Simulation summary

Within revPBE, hexagonal La₂O₃ (space group P3̄m1) ((0001) plane strained biaxially by +1.5%) is found to have a cell volume per atom of 17.2 Å³/atom. When unstrained La2O3 (Ia-3) is measured, the volume is 18.62 Å³/atom (diffraction).
In₂YAlN₄ (space group Pm) was studied in PBEsol, where its cell volume per atom equals 14.7 Å³/atom.
Within MACE-MPA-0 (machine-learned potential), zinc-blende SiGe (space group F4̄3m) is found to have a Vickers hardness predicted by an empirical model of 6.478 GPa, a v_L (polycrystal) of 5.862 km/s, a shear sound speed (polycrystalline) of 3.337 km/s and a θ_D from elastic constants of 395.9 K.
NaCl-type NaI was studied in PBEsol, where its orientationally averaged electronic relative permittivity ε_r,∞ equals 3.484, its direction-averaged n(0) equals 1.867 and its birefringence (n_e − n_o) equals 0.000. In the lab, it shows an electronic permittivity of 2.9 (square of refractive index) and a refractive index of 1.85 (298 K, Tl-activated).